With rev-vdW-DF2, we obtain for Nb$_{4}$S$_{5}$Se$_{3}$ (space group P3m1, No. 156) (+3% (0001) biaxial strain, out-of-plane dimension fixed) a strain-induced change in total energy of 24.64 meV atom⁻¹ and a mean in-plane normal stress in the tension-positive convention of 5.920 GPa.
With PBEsol, we obtain for BaCaGa$_{4}$O$_{8}$ (space group Imm2, No. 44) (-1% (001) biaxial strain) a computed direct band gap of 3.111 eV.
With LDA, we obtain for CaSnZnO$_{3}$ (space group P4mm, No. 99) an average volume per atom of 14.4 Å3/atom.
Calculations on CoNiB$_{2}$ (space group Amm2, No. 38) (-3% (001) biaxial strain) with PBEsol (remark: doubtful) yield an ε$_{zz}$ (z normal to the (001) plane) of 2.742 %.
With PET-OMat-S (machine-learned potential), we obtain for PbSi$_{2}$ (space group P3m1, No. 156) an average volume per atom of 26.3 Å3/atom.
With RPBE, we obtain for CdZnSc$_{4}$O$_{8}$ (space group F$\bar{4}$3m, No. 216) an enthalpy of formation of -2.82 eV per atom.
Calculations on CdSn$_{2}$GeO$_{4}$ (space group Cm, No. 8) (at 4.5 GPa) with rev-vdW-DF2 yield a longest Cd bond length in the first coordination shell of 2.417 Å and a ΔV/V$_{0}$ of -7.388 %.
With PBE, we obtain for BaLaSn$_{2}$O$_{6}$ (space group R32, No. 155) (at 6 GPa) a density of states N(E) averaged over approximately E$_{F}$ ± 0.2 eV of 0.106 states/eV per atom.
Calculations on Cd$_{2}$PI (space group R3m, No. 160) (-1.5% (0001) biaxial strain) with PBE+D3(BJ) yield a strain-induced change in total energy of 4.577 meV atom⁻¹ and a mean in-plane normal stress in the tension-positive convention of -1.640 GPa.
With r2SCAN, we obtain for PdAuBi8 (space group C222) (-1% biaxial strain in the (100) plane) an a-axis lattice constant of 6.739 Å, a lattice parameter b of 12.73 Å, a lattice constant c of 6.756 Å, a density of 11.32 g/cm^3, a nearest-neighbor distance averaged over all atoms of 2.938 Å and a shortest Au–neighbor distance in the first coordination shell of 2.980 Å.
With PET-OMat-S (machine-learned potential), we obtain for K2HgO2 (space group I4/mmm) (-0.5% uniaxial strain along [110]) a strain-induced change in total energy of 0.064 meV atom⁻¹ and a uniaxial normal stress (compression negative) of -0.183 GPa.
With PBE, we obtain for NaLiTa$_{2}$O$_{6}$ (space group R3, No. 146) (remark: without LO-TO splitting) an ω$_{max}$(Γ) of 905 1/cm.
With LDA, we obtain for TiSiS$_{2}$ (space group Pmm2, No. 25) (+0.5% axial strain in the [100] direction) a Fermi-level density of states of 0.189 states/eV per atom, an average electron speed at the Fermi level of 4.352 10⁵ m/s and a uniaxial normal stress (compression negative) of 0.672 GPa.
With PBEsol, we obtain for tetragonal LiInO$_{2}$ (-2.4% (001) biaxial strain) a direction-averaged hole mass m$_{h}$ (harmonic mean) of 0.928 m_0, a strain-induced change in total energy of 9.195 meV atom⁻¹ and a mean in-plane normal stress in the tension-positive convention of -5.518 GPa.
With LDA, we obtain for ZrSnSe$_{4}$ (space group P$\bar{4}$m2, No. 115) (fixed ZrSnS$_{4}$ cell) a computed VBM–CBM gap of 0.00 eV.
With optB88-vdW, we obtain for ScBN$_{2}$ (space group Pmm2, No. 25) (remark: doubtful: it includes the strain energy of another functional's geometry) an enthalpy of formation of -1.02 eV per atom.
With SevenNet-l3i5 (machine-learned potential), we obtain for Y2TaNbO8 (space group C2) a bulk modulus K of 138 GPa.
Calculations on Ca3Er2Ni17Ge8 (space group Amm2) with PBE yield an a-axis lattice constant of 4.015 Å, a lattice parameter b of 25.05 Å and a lattice constant c of 8.905 Å.
Calculations on w-AlN (+0.5% axial strain in the [1$\bar{1}$00] direction) with HSE06@PBE yield a computed VBM–CBM gap of 5.50 eV. In experiments on unstrained AlN (P63mc), the band gap is 6.0 eV (direct).
Calculations on Mg2AsBr (space group R-3m) (+1% biaxial strain in the (10-10) plane) with PBE yield an average volume per atom of 23.5 Å3/atom.
Calculations on TaNb$_{2}$Ru$_{9}$ (space group P$\bar{3}$m1, No. 164) (-2.4% (10$\bar{1}$0) biaxial strain, out-of-plane dimension fixed) with PBEsol yield a nearest-neighbor distance averaged over all atoms of 2.657 Å, a shortest Nb–neighbor distance in the first coordination shell of 2.658 Å and a longest Nb bond length in the first coordination shell of 2.707 Å.
With HSE06, we obtain for MoCrO6 (space group Amm2) (+1.5% biaxial strain in the (001) plane, other dimensions held) a computed VBM–CBM gap of 2.80 eV.
With PBE, we obtain for L12 SnPt3 (space group Pm-3m) an average volume per atom of 16.7 Å3/atom. Experimentally, it has a volume of 16.00 Å³/atom (diffraction).
Calculations on HgGa$_{2}$S$_{4}$ (space group Ama2, No. 40) with PW91 (remark: doubtful: it includes the strain energy of another functional's geometry) yield an energy per atom referenced to the I$\bar{4}$ atomic arrangement of 47.47 meV atom⁻¹.